Simulation summary

| crystal | symmetry | system | experiment | method | remark | result |
|---|---|---|---|---|---|---|
| Sn₂Pb₂P₂IBr | - | nanosheet | - | LDA | doubtful | ionization potential 5.31 eV |
| Pb₃Si₅ | Pmm2 | - | - | PBEsol | - | bulk modulus 53 GPa |
| germanium disulphide | P3₂21 | - | GeS2 (amorphous, glass): optical gap = 3.2 eV (approximate) | PBE+D3(BJ) | - | calculated band gap 1.66 eV |
| vacancy-ordered double perovskite cesium hexachloroplatinate(IV) | - | biaxially strained by +1.5% in the (001) plane, cell otherwise fixed | - | PBEsol | - | static dielectric constant 5.8 |
| face-centered cubic copper | - | - | - | PBE | - | density of states within about 0.4 eV of the Fermi level 0.302 states/eV per atom; highest zone-centre vibration of the computed cell 238.1 cm⁻¹ |
| SnSiO₄ | P2₁ | - | - | PBE | - | volume 15.3 Å³ per atom |
| ScSi₂NbO₈ | I4̄m2 | - | - | r2SCAN | - | hole mass (harmonic mean over directions) 2.442 m_e |
| CuV2O6 | P-1 | -0.75% biaxial strain in the (010) plane | CuV2O6 (P-1): a = 3.543 Å (diffraction, on the paper's own axes) | PBEsol | - | lattice constant a 3.561 Å; lattice constant b 4.937 Å; lattice constant c 6.647 Å; density 3.930 g/cm³; mean distance to the nearest neighbour 1.732 Å; shortest distance from V to its first shell of neighbours 1.662 Å |
| HfZrNbN₃ | I4mm | (110) biaxial strain, ε = +2% | - | r2SCAN | - | lattice constant a 3.199 Å; lattice constant c 13.91 Å; density 9.444 g/cm³; mean distance to the nearest neighbour 2.215 Å; shortest distance from Nb to its first shell of neighbours 2.239 Å; longest distance from Nb to its first shell of neighbours 2.399 Å |
| SbVTe₄ | Pmn2₁ | - | - | PBE+D3(BJ) | - | longest distance from Te to its first shell of neighbours 3.328 Å |
| Ni₂GeSi | Pmm2 | ε_[100] = +2%, uniaxial | - | PET-OMat-S (machine-learned potential) | - | volume 12.4 Å³ per atom |
| Na2InMnF8 | Cmcm | - | - | PBE+U | - | volume 14.2 Å³ per atom |
| Sr2HfZrO6 | Amm2 | at 8 GPa | - | PET-OMat-S (machine-learned potential) | - | volume 13.7 Å³ per atom |
| spinel MgLu₂S₄ | - | (001) biaxial strain, ε = +2.4% | - | PBEsol | - | density 5.143 g/cm³; mean distance to the nearest neighbour 2.532 Å; shortest distance from Mg to its first shell of neighbours 2.487 Å; longest distance from Mg to its first shell of neighbours 2.487 Å; strain normal to the (001) plane -3.366 % |
| Ge₂MoCrTe₆ | - | nanosheet, uniaxially strained in-plane by +1%, normal to a shortest lattice vector | - | PBE | - | net magnetic moment 0.60 μB per atom |
| In5P4As | Cm | - | - | r2SCAN | - | mean electron effective mass 0.06 electron masses |